Simulation summary

| Formula | Space group | Method | Remark | Result | experiment |
|---|---|---|---|---|---|
| YCrTeO6 | P-31c | DFT-r2SCAN | without scattering by spins | r2SCAN-BTE κl ∥ a at 300 K 13.92 W/mK; b-axis lattice thermal conductivity at 300 K from the Boltzmann transport equation with r2SCAN 13.92 W/mK; phonon thermal conductivity along the c axis at 300 K from r2SCAN Boltzmann transport calculations 9.51 W/mK; direction-averaged phonon thermal conductivity of the isotopically pure crystal at 300 K from the Boltzmann transport equation with r2SCAN 12.57 W/mK; phonon thermal conductivity κph in the direction where it is highest, from the Boltzmann equation with r2SCAN at 300 K 13.92 W/mK | - |
| KPd2O3 | No. 166 | DFT-r2SCAN | - | r2SCAN-BTE κl ∥ a at 300 K 11.20 W/mK; b-axis lattice thermal conductivity at 300 K from the Boltzmann transport equation with r2SCAN 11.20 W/mK; phonon thermal conductivity along the c axis at 300 K from r2SCAN Boltzmann transport calculations 2.82 W/mK; Λ50 at 300 K (phonon BTE, r2SCAN) 29.7 nm; direction-averaged phonon thermal conductivity of the isotopically pure crystal at 300 K from the Boltzmann transport equation with r2SCAN 8.76 W/mK; four-phonon (4ph) share of scattering among the phonons responsible for heat transport at 300 K from the Peierls–Boltzmann equation in r2SCAN 12.1 % | - |
| NbFeSb | F-43m | DFT-r2SCAN | - | r2SCAN-BTE κl ∥ a at 300 K 30.50 W/mK; b-axis lattice thermal conductivity at 300 K from the Boltzmann transport equation with r2SCAN 30.50 W/mK; phonon thermal conductivity along the c axis at 300 K from r2SCAN Boltzmann transport calculations 30.50 W/mK; Λ50 at 300 K (phonon BTE, r2SCAN) 53.7 nm; direction-averaged phonon thermal conductivity of the isotopically pure crystal at 300 K from the Boltzmann transport equation with r2SCAN 30.83 W/mK; four-phonon (4ph) share of scattering among the phonons responsible for heat transport at 300 K from the Peierls–Boltzmann equation in r2SCAN 3.2 % | thermal conductivity 14 W/(m K) (polycrystal, 295 K, laser flash) |
| HgSiN2 | Pna21 | DFT-r2SCAN | - | r2SCAN-BTE κl ∥ a at 300 K 4.65 W/mK; b-axis lattice thermal conductivity at 300 K from the Boltzmann transport equation with r2SCAN 5.56 W/mK; phonon thermal conductivity along the c axis at 300 K from r2SCAN Boltzmann transport calculations 5.27 W/mK; Λ50 at 300 K (phonon BTE, r2SCAN) 24.6 nm; direction-averaged phonon thermal conductivity of the isotopically pure crystal at 300 K from the Boltzmann transport equation with r2SCAN 5.23 W/mK; four-phonon (4ph) share of scattering among the phonons responsible for heat transport at 300 K from the Peierls–Boltzmann equation in r2SCAN 19.5 % | - |
| defect chalcopyrite ZnIn2Se4 | - | r2SCAN+rVV10 | - | r2SCAN-BTE κl ∥ a at 300 K 4.74 W/mK; b-axis lattice thermal conductivity at 300 K from the Boltzmann transport equation with r2SCAN 4.74 W/mK; phonon thermal conductivity along the c axis at 300 K from r2SCAN Boltzmann transport calculations 5.12 W/mK; Λ50 at 300 K (phonon BTE, r2SCAN) 67.7 nm; direction-averaged phonon thermal conductivity of the isotopically pure crystal at 300 K from the Boltzmann transport equation with r2SCAN 4.95 W/mK; four-phonon (4ph) share of scattering among the phonons responsible for heat transport at 300 K from the Peierls–Boltzmann equation in r2SCAN 10.2 % | - |
| HfSnO4 | No. 65 | DFT-r2SCAN | - | r2SCAN-BTE κl ∥ a at 300 K 27.13 W/mK; b-axis lattice thermal conductivity at 300 K from the Boltzmann transport equation with r2SCAN 25.41 W/mK; phonon thermal conductivity along the c axis at 300 K from r2SCAN Boltzmann transport calculations 46.77 W/mK; Λ50 at 300 K (phonon BTE, r2SCAN) 75.7 nm; direction-averaged phonon thermal conductivity of the isotopically pure crystal at 300 K from the Boltzmann transport equation with r2SCAN 33.73 W/mK; four-phonon (4ph) share of scattering among the phonons responsible for heat transport at 300 K from the Peierls–Boltzmann equation in r2SCAN 3.6 % | - |
| CdBeO2 | No. 122 | DFT-r2SCAN | - | r2SCAN-BTE κl ∥ a at 300 K 9.13 W/mK; b-axis lattice thermal conductivity at 300 K from the Boltzmann transport equation with r2SCAN 9.13 W/mK; phonon thermal conductivity along the c axis at 300 K from r2SCAN Boltzmann transport calculations 8.26 W/mK; Λ50 at 300 K (phonon BTE, r2SCAN) 67.3 nm; direction-averaged phonon thermal conductivity of the isotopically pure crystal at 300 K from the Boltzmann transport equation with r2SCAN 9.05 W/mK; four-phonon (4ph) share of scattering among the phonons responsible for heat transport at 300 K from the Peierls–Boltzmann equation in r2SCAN 7.0 % | - |
| Y4Ti3O12 | No. 1 | DFT-r2SCAN | - | r2SCAN-BTE κl ∥ a at 300 K 4.57 W/mK; b-axis lattice thermal conductivity at 300 K from the Boltzmann transport equation with r2SCAN 4.27 W/mK; phonon thermal conductivity along the c axis at 300 K from r2SCAN Boltzmann transport calculations 3.90 W/mK; Λ50 at 300 K (phonon BTE, r2SCAN) 40.4 nm; direction-averaged phonon thermal conductivity of the isotopically pure crystal at 300 K from the Boltzmann transport equation with r2SCAN 4.37 W/mK; four-phonon (4ph) share of scattering among the phonons responsible for heat transport at 300 K from the Peierls–Boltzmann equation in r2SCAN 4.2 % | - |
| HgZnSeS | R3m | r2SCAN+rVV10 | - | r2SCAN-BTE κl ∥ a at 300 K 2.01 W/mK; b-axis lattice thermal conductivity at 300 K from the Boltzmann transport equation with r2SCAN 2.01 W/mK; phonon thermal conductivity along the c axis at 300 K from r2SCAN Boltzmann transport calculations 0.87 W/mK; Λ50 at 300 K (phonon BTE, r2SCAN) 10.4 nm; direction-averaged phonon thermal conductivity of the isotopically pure crystal at 300 K from the Boltzmann transport equation with r2SCAN 1.65 W/mK; four-phonon (4ph) share of scattering among the phonons responsible for heat transport at 300 K from the Peierls–Boltzmann equation in r2SCAN 36.2 % | - |
| monoclinic Ga2Se3 | - | r2SCAN+rVV10 | - | r2SCAN-BTE κl ∥ a at 300 K 5.61 W/mK; b-axis lattice thermal conductivity at 300 K from the Boltzmann transport equation with r2SCAN 4.29 W/mK; phonon thermal conductivity along the c axis at 300 K from r2SCAN Boltzmann transport calculations 6.15 W/mK; Λ50 at 300 K (phonon BTE, r2SCAN) 74.1 nm; direction-averaged phonon thermal conductivity of the isotopically pure crystal at 300 K from the Boltzmann transport equation with r2SCAN 5.35 W/mK; four-phonon (4ph) share of scattering among the phonons responsible for heat transport at 300 K from the Peierls–Boltzmann equation in r2SCAN 9.7 % | Ga2Se3 (phase not stated): thermal conductivity 0.005 W/(cm K) (298 K, lattice part) |
| MgHg2CdS4 | I-42m | r2SCAN+rVV10 | - | r2SCAN-BTE κl ∥ a at 300 K 1.10 W/mK; b-axis lattice thermal conductivity at 300 K from the Boltzmann transport equation with r2SCAN 1.10 W/mK; phonon thermal conductivity along the c axis at 300 K from r2SCAN Boltzmann transport calculations 0.59 W/mK; Λ50 at 300 K (phonon BTE, r2SCAN) 6.5 nm; direction-averaged phonon thermal conductivity of the isotopically pure crystal at 300 K from the Boltzmann transport equation with r2SCAN 0.94 W/mK; four-phonon (4ph) share of scattering among the phonons responsible for heat transport at 300 K from the Peierls–Boltzmann equation in r2SCAN 39.0 % | - |
| Cd2BeO3 | No. 36 | DFT-r2SCAN | - | r2SCAN-BTE κl ∥ a at 300 K 4.93 W/mK; b-axis lattice thermal conductivity at 300 K from the Boltzmann transport equation with r2SCAN 5.62 W/mK; phonon thermal conductivity along the c axis at 300 K from r2SCAN Boltzmann transport calculations 6.09 W/mK; Λ50 at 300 K (phonon BTE, r2SCAN) 69.1 nm; direction-averaged phonon thermal conductivity of the isotopically pure crystal at 300 K from the Boltzmann transport equation with r2SCAN 5.61 W/mK; four-phonon (4ph) share of scattering among the phonons responsible for heat transport at 300 K from the Peierls–Boltzmann equation in r2SCAN 15.4 % | - |
| ScBr2Cl | No. 12 | r2SCAN+rVV10 | - | r2SCAN-BTE κl ∥ a at 300 K 2.85 W/mK; b-axis lattice thermal conductivity at 300 K from the Boltzmann transport equation with r2SCAN 2.26 W/mK; phonon thermal conductivity along the c axis at 300 K from r2SCAN Boltzmann transport calculations 0.91 W/mK; Λ50 at 300 K (phonon BTE, r2SCAN) 17.4 nm; direction-averaged phonon thermal conductivity of the isotopically pure crystal at 300 K from the Boltzmann transport equation with r2SCAN 1.94 W/mK; four-phonon (4ph) share of scattering among the phonons responsible for heat transport at 300 K from the Peierls–Boltzmann equation in r2SCAN 14.0 % | - |
| ordered In0.875Ga0.125As | No. 216 | r2SCAN+rVV10 | - | r2SCAN-BTE κl ∥ a at 300 K 17.34 W/mK; b-axis lattice thermal conductivity at 300 K from the Boltzmann transport equation with r2SCAN 17.34 W/mK; phonon thermal conductivity along the c axis at 300 K from r2SCAN Boltzmann transport calculations 17.34 W/mK; Λ50 at 300 K (phonon BTE, r2SCAN) 326.6 nm; direction-averaged phonon thermal conductivity of the isotopically pure crystal at 300 K from the Boltzmann transport equation with r2SCAN 17.38 W/mK; four-phonon (4ph) share of scattering among the phonons responsible for heat transport at 300 K from the Peierls–Boltzmann equation in r2SCAN 18.9 % | - |
| Sc2OSe2 | No. 12 | DFT-r2SCAN | - | r2SCAN-BTE κl ∥ a at 300 K 5.92 W/mK; b-axis lattice thermal conductivity at 300 K from the Boltzmann transport equation with r2SCAN 10.72 W/mK; phonon thermal conductivity along the c axis at 300 K from r2SCAN Boltzmann transport calculations 4.25 W/mK; Λ50 at 300 K (phonon BTE, r2SCAN) 34.8 nm; direction-averaged phonon thermal conductivity of the isotopically pure crystal at 300 K from the Boltzmann transport equation with r2SCAN 7.25 W/mK; four-phonon (4ph) share of scattering among the phonons responsible for heat transport at 300 K from the Peierls–Boltzmann equation in r2SCAN 7.8 % | - |
| Bi2MnScO6 | No. 15 | DFT-r2SCAN | without scattering by spins | r2SCAN-BTE κl ∥ a at 300 K 2.41 W/mK; b-axis lattice thermal conductivity at 300 K from the Boltzmann transport equation with r2SCAN 1.92 W/mK; phonon thermal conductivity along the c axis at 300 K from r2SCAN Boltzmann transport calculations 2.59 W/mK; direction-averaged phonon thermal conductivity of the isotopically pure crystal at 300 K from the Boltzmann transport equation with r2SCAN 2.30 W/mK; phonon thermal conductivity κph in the direction where it is highest, from the Boltzmann equation with r2SCAN at 300 K 2.59 W/mK | - |